We ran MACE-MPA-0 (machine-learned potential) on Ga2CO (P3m1) and found that its atomic volume is 12.7 Å3/atom.
When MnFeCo2 (P4mm, tetragonal) is calculated with MEAM (force field), the atomic volume is 11.5 Å3/atom.
We ran PET-MAD-S 1.6 (machine-learned potential) on pyrite-type ZnSe2 (Pa-3) and found that its atomic volume is 20.8 Å3/atom.
We ran PBE on Li2KAgF4 (I-4, tetragonal) and found that its atomic volume is 14.2 Å3/atom.
When Zn3Hg3S4Se2 (P1, triclinic) is calculated with PBEsol, the atomic volume is 23.1 Å3/atom.
We ran r²SCAN on ordered Sc0.5Al0.5N (Cm, monoclinic) and found that its atomic volume is 9.9 Å3/atom.
When Hg3Zn3Se3Te2S (P31m, trigonal) is calculated with PBE+D3(BJ), the atomic volume is 27.5 Å3/atom.
We ran PBE on CuPt-ordered In0.5Al0.5P and found that its atomic volume is 23.5 Å3/atom.
We ran MACE-MPA-0 (machine-learned potential) on Tl3AsSe3 (R3m) and found that its atomic volume is 31.7 Å3/atom. Experimentally, Tl3AsSe3 (R3m) has a volume of 28.50 Å³/atom (diffraction).
We ran rev-vdW-DF2 on 1T-CrTe2 (P-3m1) and found that its atomic volume is 25.2 Å3/atom.
When ScIn2AlO6 (Cm) is calculated with LDA, the atomic volume is 11.4 Å3/atom.
When BiSb3Se3Te3 (Pm, monoclinic) is calculated with PET-OMat-S+D3(BJ) (machine-learned potential), the atomic volume is 29.5 Å3/atom.